[DFT (r2SCAN)] Mn5Ir (space group Cmmm) (remark: the magnetic order is undecided): largest atomic moment = 3.82 μB, magnetisation = 0.42 T, size of the spin polarisation at Fermi level = 15 %, lead of parallel spins over the best other order = -296 meV per magnetic atom
[r2SCAN+U] CaLaMnWO₆ (space group Pc, #7): largest atomic moment = 4.16 μB, magnetisation = 0.00 T, lead of parallel spins over the best other order = -27.7 meV per magnetic atom
[DFT (r2SCAN)] Fe₄Ni₃ (space group P1̄, #2): largest atomic moment = 2.93 μB, magnetisation = 1.98 T, size of the spin polarisation at Fermi level = 60 %, lead of parallel spins over the best other order = 52 meV per magnetic atom
[DFT (r2SCAN)] Gd₂TiO₅ (space group Pnma, #62) (remark: the magnetic order is undecided): largest atomic moment = 6.87 μB, magnetisation = 0.00 T, lead of parallel spins over the best other order = -3 meV per magnetic atom
[DFT (r2SCAN)] TiSe (space group Pnma, #62): largest atomic moment = 0.29 μB, magnetisation = 0.00 T, size of the spin polarisation at Fermi level = 0.00 %, lead of parallel spins over the best other order = -5 meV per magnetic atom
[DFT (r2SCAN)] hexagonal Fe₃Sn: largest atomic moment = 2.78 μB, magnetisation = 1.64 T, size of the spin polarisation at Fermi level = 32 %, lead of parallel spins over the best other order = 49 meV per magnetic atom [expt.: ordered moment 2.27 μB (single crystal, for Fe, 2 K, SQUID saturation magnetisation per Fe), saturation magnetisation 1.48 T (300 K)]
[r2SCAN+U] Ni5O8 (space group R-3m): largest atomic moment = 1.67 μB, magnetisation = 0.00 T, lead of parallel spins over the best other order = -106 meV per magnetic atom
[DFT (r2SCAN)] MnGe2 (space group I4/mcm): largest atomic moment = 2.70 μB, magnetisation = 0.00 T, size of the spin polarisation at Fermi level = 0.00 %, lead of parallel spins over the best other order = -18 meV per magnetic atom
[DFT (r2SCAN)] Th6Mn23-type Y6Fe23 (space group Fm-3m): largest atomic moment = 2.87 μB, magnetisation = 1.43 T, size of the spin polarisation at Fermi level = 8 %, lead of parallel spins over the best other order = 259 meV per magnetic atom [expt.: saturation moment per atom 1.3 μB]
[DFT (r2SCAN)] Co3O4 (space group Fd-3m): largest atomic moment = 2.34 μB, magnetisation = 0.00 T, lead of parallel spins over the best other order = -22 meV per magnetic atom [expt.: ordered moment 3.02 μB (normal spinel, for Co)]
[r2SCAN+rVV10] Pm₆ZnS₄ (space group Cmcm, #63) (remark: 4f moments left out; the magnetic order is undecided): largest atomic moment = 0.07 μB, magnetisation = 0.03 T, size of the spin polarisation at Fermi level = 6 %
[r2SCAN+rVV10] GdAuTe₂ (space group P4̄2₁m, #113) (remark: the magnetic order is undecided): largest atomic moment = 7.02 μB, magnetisation = 0.00 T, lead of parallel spins over the best other order = -1 meV per magnetic atom